When InGa4As2Sb3 (R3m) (-1.5% uniaxial strain along [0001]) is calculated with r2SCAN, the computed band gap is 0.00 eV.

When CsBrCl2 (caesium dichlorobromide) (P63/mmc) is calculated with PBEsol+D4, the computed band gap is 2.56 eV.

We ran optB88-vdW on AlSb (aluminium antimonide) (P42/mnm) and found that its computed band gap is 0.84 eV. In the lab, AlSb (zincblende, F-43m) shows a band gap of 1.62 eV.

We ran PBE0 on InAl3P3Sb (P3m1) and found that its computed band gap is 1.70 eV.

When Ru3Ni2Al5 (P4/mmm) is calculated with HSE06, the computed band gap is 0.00 eV.

When In3P2As (P-3m1) is calculated with r²SCAN+D3(BJ), the computed band gap is 0.00 eV.

We ran HSE12 on lead zinc sulfide (Pb5ZnS6) (P-3m1) (on the lattice of Pb5CdS6) and found that its computed band gap is 1.01 eV.

We ran HSE06 on CsRb2ReO4 (I-4) (+2.4% biaxial strain in the (001) plane, other dimensions held) and found that its computed band gap is 3.21 eV.

When Cu3AsS4 (P-43m) (+2% uniaxial strain along [110], other dimensions held) is calculated with HSE06 (remark: doubtful), the computed band gap is 0.36 eV. In the lab, unstrained Cu3AsS4 (Pmn21) shows a band gap of 1.24 eV.

When TaVNi6 intermetallic (Cmmm) (+3% uniaxial strain along [100], other dimensions held) is calculated with HISS, the computed band gap is 0.00 eV.

When potassium silver gold chloride (K3AgAu2Cl6) (C2/m) is calculated with HSE06, the computed band gap is 4.99 eV.

When HfRuIrAl intermetallic (F-43m) is calculated with HSEsol, the computed band gap is 0.59 eV.

We ran MS2 on CdZn2Se2Te (P3m1) and found that its computed band gap is 0.18 eV.

We ran HSE06 on RuCuAl4 intermetallic (R-3m) and found that its computed band gap is 0.00 eV.

We ran OFR2 on yttrium manganese gallium carbide (YMn2Ga2C) (P4/mmm) (-1% uniaxial strain along [100]) and found that its computed band gap is 0.00 eV.

When pyrochlore Lu2Ti2O7 (Fd-3m) (+0.5% uniaxial strain along [001]) is calculated with HSE06, the computed band gap is 4.31 eV.